{"compound": "zinc-blende ZnS", "space_group": "F-43m", "method": "DFT (PBEsol)", "V/N [Å3/atom]": 19.2, "experimental value": "volume 19.78 Å³/atom (diffraction)"}